{"formula": "MgSnO2", "sg": "P21/m", "xc": "r2SCAN+D3(BJ)", "cell volume per atom [A^3/atom]": 16}
{"formula": "In6P5As", "sg": "C222", "case": "biaxially strained by -1.6% in the (001) plane", "xc": "DFT (PBE)", "cell volume per atom [A^3/atom]": 27}
{"formula": "β-GaSe", "sg": "P63/mmc", "xc": "DFT-LDA", "cell volume per atom [A^3/atom]": 24, "measured": "volume 24.13 Å³/atom (diffraction)"}
{"formula": "SnSi2CGe2", "sg": "I-4m2", "xc": "r2SCAN meta-GGA", "cell volume per atom [A^3/atom]": 19}
{"formula": "RbScCo2F10", "sg": "Pmma", "xc": "PBE+U", "cell volume per atom [A^3/atom]": 14}
{"formula": "ScSbSe2Te", "sg": "R3m", "xc": "PET-OMAD-S+D3(BJ) (machine-learned potential)", "cell volume per atom [A^3/atom]": 25}
{"formula": "Pd2InSb", "sg": "Pmma", "xc": "DFT (PBE)", "cell volume per atom [A^3/atom]": 21}
{"formula": "WSiC2", "sg": "Pmn21", "xc": "PET-OMAD-S (machine-learned potential)", "cell volume per atom [A^3/atom]": 12}